{"formula": "Mg2Ta2O7", "sg": "No. 227", "xc": "HISS+SOC", "calculated direct band gap [eV]": 5.277}
{"formula": "BaBi2Al2O7", "sg": "No. 155", "case": "biaxially strained by +1.5% in the (0001) plane, cell otherwise fixed", "xc": "r²SCAN", "remark": "without LO-TO splitting", "maximum zone-center phonon frequency (no LO-TO splitting) [cm⁻¹]": 937}
{"formula": "Ba2SiS4", "sg": "P21/m", "xc": "r²SCAN", "lowest zone-centre optic mode frequency (negative when imaginary) [cm⁻¹]": 58.07}
{"formula": "ordered Sr0.5Ba0.5Al", "sg": "No. 38", "xc": "WC", "calculated energy gap [eV]": 0.0}
{"formula": "Ga2AlN3", "sg": "No. 44", "case": "(001) biaxial strain, ε = +2%", "xc": "GGA-PBEsol", "calculated direct band gap [eV]": 2.279, "experiment": "Ga2AlN3 (alloy, P63mc): band gap 4.09 eV (film, photoluminescence peak)"}
{"formula": "WTaCu2", "sg": "No. 187", "xc": "PET-OMAD-S (machine-learned potential)", "remark": "doubtful: the cell is unstable against strain in DFT", "C11 [GPa]": 237.2, "C12 [GPa]": 277.8, "C13 [GPa]": 123.2, "C33 [GPa]": 334.0, "C44 [GPa]": 58.63}
{"formula": "potassium trifluorostannate(II) (KSnF3)", "sg": "No. 11", "xc": "GGA-PBEsol", "remark": "doubtful", "conduction-band effective mass [m_0]": 0.81}
{"formula": "InSe3", "sg": "No. 1", "xc": "PET-OMat-S+D3(BJ) (machine-learned potential)", "isotropic shear modulus μ (Hill approximation) [GPa]": 10.28, "modulus of elasticity (Hill average) [GPa]": 26.56, "Hill-averaged Poisson ratio": 0.292}